Computed values

B19 TiPd [Pmma], -0.5% uniaxial strain along [001] | DFT-PBEsol | volume: 15.1 Å³ per atom [lab value: unstrained TiPd (Pm-3m): volume 16.08 Å³/atom (diffraction)]
hexagonal Pd₂Sc₃Sn₄ [P6̄, no. 174] | rev-vdW-DF2 | volume: 21.9 Å³ per atom
tetragonal FeSi₂V₂ [P4/mbm, no. 127] | DFT-PBEsol | volume: 12.3 Å³ per atom
cubic AlMn₄Ti [F4̄3m, no. 216] | DFT-PBEsol | volume: 12.0 Å³ per atom
tetragonal MoSi₂Zr₂ [P4/mbm, no. 127] | DFT-PBEsol | volume: 16.8 Å³ per atom
monoclinic As₄CaO₈Sr [Cm, no. 8] | MACE-MPA-0+D3(BJ) (machine-learned potential) | volume: 16.5 Å³ per atom
hexagonal CoIrTa [P6₃/mmc, no. 194] | DFT-r2SCAN | volume: 13.8 Å³ per atom
tetragonal HgPb₄Se₅ [I4/mmm, no. 139] | DFT-PBEsol | volume: 27.4 Å³ per atom
monoclinic F₆NO₂Ta [C2/m, no. 12], P = 1 GPa | vdW-DF-cx | volume: 12.5 Å³ per atom
tetragonal Co₃NiPd₂Pt₂ [I4̄m2, no. 119] | DFT-PBEsol | volume: 12.8 Å³ per atom
orthorhombic Co₂MnNi₄Pt [Fmm2, no. 42] | MACE-MPA-0 (machine-learned potential) | volume: 12.0 Å³ per atom
triclinic C₁₈H₁₄O₂S₂ [P1̄, no. 2], P = 4 GPa | r2SCAN+D3(BJ) | volume: 8.6 Å³ per atom [lab value: C18H14O2S2 (P-1) at ambient pressure: volume 10.94 Å³/atom (293 K, diffraction)]
delafossite CuInO2 [R-3m], -1.5% uniaxial strain along [1-100] | DFT (LDA) | volume: 13.3 Å³ per atom [lab value: unstrained CuInO2 (R-3m): volume 13.60 Å³/atom (diffraction)]
tetragonal AuInMg₂S₄ [I4̄2m, no. 121], +2% (001) biaxial strain | PET-MAD-S 1.6 (machine-learned potential) | volume: 23.6 Å³ per atom
tetragonal Cr₄Ta₅ [I4/mmm, no. 139], -2% (110) biaxial strain | DFT-r2SCAN | volume: 14.8 Å³ per atom
TiTaCo5Pt [Pmm2] | DFT-PBEsol | volume: 11.9 Å³ per atom
HfTi3Sn2 [P-3m1], P-3m1 order with 57% unlike pairs | DFT-PBEsol | volume: 18.4 Å³ per atom
monoclinic Pt₄Se₁₀V [C2/m, no. 12] | rev-vdW-DF2 | volume: 20.7 Å³ per atom
triclinic WSBr₄ (tungsten thiotetrabromide) [P1̄, no. 2], P = 2 GPa | HSE06+D3 | volume: 27.0 Å³ per atom [lab value: WSBr4 (P21/c) at ambient pressure: volume 29.21 Å³/atom (diffraction)]
trigonal Se₈Ta₂VW [P3m1, no. 156] | rev-vdW-DF2 | volume: 21.3 Å³ per atom
orthorhombic Bi₂GeS₂Te₂ [Pmm2, no. 25] | DFT-r2SCAN | volume: 31.1 Å³ per atom
trigonal NbS₇SeW₃ [P3m1, no. 156] | rev-vdW-DF2 | volume: 18.6 Å³ per atom
AuAgCo6In4 [P3m1] | DFT-r2SCAN | volume: 15.5 Å³ per atom
hexagonal Pt₂SrZn₃ [P6/mmm, no. 191] | DFT-r2SCAN | volume: 18.4 Å³ per atom